DFT results

monoclinic ordered Si₀.₅Ge₀.₅ (Cm, No. 8) (-0.8% biaxial strain in the (010) plane) was studied in MACE-MPA-0 (machine-learned potential) (remark: without LO-TO splitting), where its maximum zone-center phonon frequency (no LO-TO splitting) equals 409 cm-1. As measured, Si0.5Ge0.5 (diamond-type random alloy, Fd-3m) has a highest zone-centre phonon of 490 cm⁻¹ (film, 300 K, Raman scattering).
Within DFT-PBE, orthorhombic NiHfSb (Pnma, No. 62) is found to have a V/N of 17.7 Å³ per atom.
Within DFT-PBE, Sc2InN3 (P-3m1) is found to have a density of 5.674 g cm⁻³ and a mean NN distance of 2.273 Å.
Na2MgF4 (I4/mmm) was studied in DFT-PBEsol, where its Debye temperature from elastic constants equals 490.5 K.
Within DFT-PBE, zincite (ZnO) (+2.4% uniaxial strain along [0001]) is found to have a strain energy E_s of 3.089 meV per atom and a uniaxial normal stress (compression negative) of 3.647 GPa.
Within DFT-HSE06, rhombohedral WSeTe (R3m, No. 160) is found to have a calculated lowest direct band-gap energy E_dir of 1.915 eV.
tetragonal GeSi₅ (I4̄m2, No. 119) (-1.5% biaxial strain in the (110) plane) was studied in DFT-PBEsol (remark: without LO-TO splitting), where its maximum zone-center phonon frequency (no LO-TO splitting) equals 507 cm-1.
Within PET-OMat-S (machine-learned potential), hexagonal BiCd₂Cl (P6̄m2, No. 187) is found to have a V/N of 34.2 Å³ per atom.
rhombohedral BiCsF₆ (R3̄, No. 148) was studied in DFT-PBE, where its V/N equals 20.8 Å³ per atom. Experiment gives BiCsF6 (R-3) a volume of 18.78 Å³/atom (diffraction).
sarcopside-type Ni3P2O8 (P21/c) was studied in SevenNet-l3i5 (machine-learned potential), where its V/N equals 11.0 Å³ per atom. As measured, it has a volume of 10.65 Å³/atom (diffraction).
Within DFT-PBEsol, orthorhombic Ru₃NbTaTi (Pmm2, No. 25) (at 4 GPa) is found to have a near-Fermi-level density of states (DOS, window half-width ≈ 0.4 eV) of 0.785 states/eV per atom.
fcc Rh (at 10 GPa) was studied in DFT-PBE, where its near-Fermi-level density of states (DOS, window half-width ≈ 0.2 eV) equals 1.285 states/eV per atom and its average band velocity magnitude at E_F equals 6.153 10⁵ m/s.
Within HSE06@PBE, 8H-SiC (P63mc) (-0.75% biaxial strain in the (0001) plane) is found to have a calculated energy band gap of 2.67 eV. Experimentally, unstrained SiC (8H, P63mc) has a band gap of 2.86 eV (indirect, exciton gap).
Within PET-OMat-S (machine-learned potential), orthorhombic HfSiN (Cmmm, No. 65) is found to have a lowest ω_opt(Γ) (< 0 if imaginary) of -376.6 cm-1.
Within PET-MAD-S 1.6+D3(BJ) (machine-learned potential), monoclinic HfCl₄ (P2/c, No. 13) (-1% uniaxial strain along [001]) is found to have a strain energy E_s of 0.336 meV per atom and a uniaxial normal stress (compression negative) of -0.400 GPa.
monoclinic ordered CGe₂.₅Si₂.₅ (Pm, No. 6) was studied in GFN1-xTB (tight binding) (remark: doubtful: it relaxed to a cell whose proportions differ from the given one's by over 8%; without LO-TO splitting), where its maximum zone-center phonon frequency (no LO-TO splitting) equals 727 cm-1.
Within DFT-PBE, monoclinic NiPtGeSi (Pm, No. 6) (-0.5% biaxial strain in the (010) plane) is found to have a longest Pt bond length in the first coordination shell of 2.963 Å and a strain perpendicular to the (010) plane of 0.619 %.
Within DFT-PBEsol, rhombohedral TiKSe₂ (R3m, No. 160) is found to have a near-Fermi-level density of states (DOS, window half-width ≈ 0.2 eV) of 0.493 states/eV per atom, an average band velocity magnitude at E_F of 2.122 10⁵ m/s, a spin polarisation in the vicinity of the Fermi level of 38.17 % and a maximum local spin moment of 0.706 μ_B.
Within DFT-PBEsol, orthorhombic GaIn₂P₃ (Imm2, No. 44) (+2.25% shear strain between [010] and [001]) is found to have a lowest ω_opt(Γ) (< 0 if imaginary) of 66.10 cm-1.
Within PET-MAD-S 1.6+D3(BJ) (machine-learned potential), hexagonal AlBNSb (P6̄m2, No. 187) is found to have a compression modulus of 72 GPa.
orthorhombic SnCdZn₃Ag₃ (Pmm2, No. 25) was studied in DFT-PBEsol, where its enthalpy of formation equals 0.03 eV per atom.
A sheet of MoSSe was studied in DFT-PBE, where its lowest ω_opt(Γ) (< 0 if imaginary) equals 200.4 cm-1.
Within DFT-r2SCAN, rhombohedral ordered In₀.₂Ga₀.₂Al₀.₆As (R3m, No. 160) (-0.75% biaxial strain in the (0001) plane) is found to have a calculated energy band gap of 0.80 eV.
Within DFT-PBEsol, tetragonal WTiYbO₆ (P4mm, No. 99) (remark: doubtful) is found to have a c of 7.754 Å.